{"formula": "Pb2SBr2", "sg": "R-3m, #166", "xc": "hybrid DFT (HSE06)", "calculated energy gap [eV]": 2.18}
{"formula": "ordered BeHgS0.5Te1.5", "sg": "Pmm2, #25", "xc": "HISS", "calculated energy gap [eV]": 1.33}
{"formula": "A15 niobium-germanium", "xc": "TM", "calculated energy gap [eV]": 0.00, "measured": "band gap = 0 eV (a metal, no gap)"}
{"formula": "CoCuEuP2", "sg": "I-4m2, #119", "xc": "LDA+U", "calculated energy gap [eV]": 0.00}
{"formula": "Co4SnSi7", "sg": "P-43m", "xc": "LAK", "calculated energy gap [eV]": 0.00}
{"formula": "PbNa2Sb2", "sg": "Ibam, #72", "xc": "DFT (PBEsol)", "calculated energy gap [eV]": 0.00}
{"formula": "beta-NaFeO2-type magnesium silicon nitride", "case": "ε = +2.4% along [100], all other strain components zero", "xc": "hybrid DFT (HSE06)", "calculated energy gap [eV]": 5.27, "measured": "unstrained MgSiN2 (wurtzite-type superstructure, orthorhombic, Pna21): band gap = 5.6 eV (powder, X-ray absorption and emission spectroscopy)"}
{"formula": "CaMg5Bi4", "sg": "P-3m1", "xc": "hybrid DFT (HSE06)", "calculated energy gap [eV]": 0.51}
{"formula": "ordered Sr0.75Ca0.25O", "sg": "Pm-3m, #221", "case": "ε = +1% along [001], all other strain components zero", "xc": "WC", "calculated energy gap [eV]": 3.22}
{"formula": "rock-salt CaO", "sg": "Fm-3m", "xc": "DFT (r2SCAN)", "calculated energy gap [eV]": 4.20, "measured": "band gap = 7.0 eV"}
{"formula": "WNb4", "sg": "P-1", "xc": "PBEsol+DMFT", "calculated energy gap [eV]": 0.00}
{"formula": "Al3Cu2Ni", "sg": "Cmmm, #65", "case": "keeping the PtCu2Al3 lattice", "xc": "hybrid DFT (HSE06)", "calculated energy gap [eV]": 0.00}
{"formula": "ordered Hg0.2Zn0.8S0.2Te0.8", "sg": "R3m, #160", "xc": "r2SCAN50+SOC", "calculated energy gap [eV]": 2.67}
{"formula": "rhombohedral PZO", "sg": "R3c, #161", "xc": "hybrid DFT (HSE06)", "calculated energy gap [eV]": 4.07}
{"formula": "caesium sulfide", "sg": "Fm-3m, #225", "xc": "r2SCAN+D3(BJ)", "calculated energy gap [eV]": 2.36}
{"formula": "PdTa", "sg": "P4/nmm, #129", "case": "+1.6% strain applied along the [100] axis", "xc": "HISS", "calculated energy gap [eV]": 0.00}